Simulation summary

At the r2SCAN level, LaGaWO6 (Pmmn) shows a formation enthalpy of -2.72 eV/atom.
At the HSEsol level, Na4Li7Cu3SnTe9 (C222_1) shows a volume per atom of 24.1 Å3/atom.
According to r²SCAN with spin-orbit coupling, CsKAg4Te2Se (C2/m) (temperature: 300, doping: 20) has a conductivity effective mass at an electron concentration of 10²⁰ cm⁻³ and 300 K of 0.57 m₀, an n-type PF_max (300 K, τ = 10 fs) of 2.2 μW/(cm K²), a doping-optimised n-type power factor along the most favourable axis at 300 K for a 10 fs scattering time of 3.7 μW/(cm K²), a hole m*_cond at p = 10²⁰ cm⁻³ and 300 K of 0.44 m₀, a p-type PF_max (300 K, τ = 10 fs) of 5.6 μW/(cm K²) and a (S²σ)_max for hole doping along the highest-PF axis (CRTA, τ = 10 fs, T = 300 K) of 14.8 μW/(cm K²).
At the HSE06 level, MgNi3O6 (Cmmm) shows a computed min. direct gap of 1.10 eV.
At the r²SCAN+rVV10 level, TiGeMoS4 (P1) shows a density ρ of 4.29 g/cm³, an energy above the convex hull of competing phases of 73 meV/atom and a density of states at the Fermi energy of 0.17 per eV per atom.
According to r²SCAN+rVV10, Li3NbTe4 (100) (P-43m) has a VBM depth below vacuum of 4.61 eV.
According to r2SCAN, CoPd6PtSi4 (P-62m) has a formation enthalpy of -0.60 eV/atom.
At the r2SCAN level, Nb4Mo2AlBi (111) (Pmmm) shows a vacuum work function of 3.76 eV.
At the r²SCAN+U+rVV10 level, BiNi3O6 (R-3) shows a formation enthalpy of -1.05 eV/atom.
According to r²SCAN+rVV10, NbMn2 (114) (I4/mmm) has an E_surf of 2.49 J m⁻².
At the r²SCAN+U level, InTiO3 (P6_3/mmc) shows a volume per atom of 12.0 Å3/atom.
According to PBEsol, MgNi6Ga (001) (P4/mmm) has an E_surf of 1.99 J m⁻².
At the HSE06 level, LiCa2Mn2P3 (Cmcm) shows a formation enthalpy of -0.96 eV/atom.
At the r2SCAN level, Ti6Fe7Zn5 (P-3m1) shows a formation enthalpy of -0.22 eV/atom.
At the r2SCAN level, In2NbO5 (Pbcn) shows a volume per atom of 13.5 Å3/atom.
At the r2SCAN level, SnNb2O7 (Cm) shows a formation enthalpy of -2.52 eV/atom.
At the HSE06 level, Rb3NiO2 (P4_12_12) shows a computed energy gap of 2.36 eV.
According to r²SCAN+rVV10, IrSb2O5 (Pc) has a density ρ of 8.71 g/cm³, an energy above the convex hull of competing phases of 105 meV/atom, a cohesion energy of 4.69 eV/atom and a density of states at the Fermi energy of 0.08 per eV per atom.
According to r²SCAN+U+rVV10, FePdSbO5 (P2/m) has a computed energy gap of 0.00 eV.
At the r²SCAN+U level, La9Ni5O19 (Fmm2) shows a density ρ of 6.51 g/cm³ and an energy above the convex hull of competing phases of 66 meV/atom.
According to r²SCAN+U, CuO (Pm-3m) has a volume per atom of 9.9 Å3/atom. In the lab, CuO (C2/c) shows a volume of 10.13 Å³/atom (diffraction).
At the r2SCAN level, NiPd6Hg5 (P4/nmm) shows a bulk modulus of 137 GPa.
According to r2SCAN, BaRh2Ge2As4 (P-1) has a volume per atom of 21.5 Å3/atom.
At the r²SCAN+rVV10 level, MoSbO5 (Cc) shows a volume per atom of 12.7 Å3/atom.
At the r2SCAN level, PbFCl-type ZrOS shows an E of 239 GPa.
At the r2SCAN level, Cu7In6TiO14 (R-3) shows a volume per atom of 13.5 Å3/atom.
According to spin-polarised G0W0@HSE06, Y2FeMoO6 (P2_1/c) (start: HSE06) has a height of the lowest empty d state above the conduction band bottom from one-shot GW on top of HSE06 of 0.00 eV.
According to r2SCAN, Rh2O3 (001) (Immm) has a vacuum work function of 5.73 eV.
According to r²SCAN+rVV10, MgZn2Be2Te5 (Pna21) has a volume per atom of 26.6 Å3/atom.
According to r2SCAN, Hf2Ni3Cu4Cd2Zn (P63mc) has a bulk modulus of 152 GPa.
At the r2SCAN level, Hf2VAu (Pmma) shows a formation enthalpy of -0.20 eV/atom.
According to r²SCAN+rVV10, Pt3Se2 (P-3m1) has a total magnetic moment per atom of 0.00 μ_B/atom.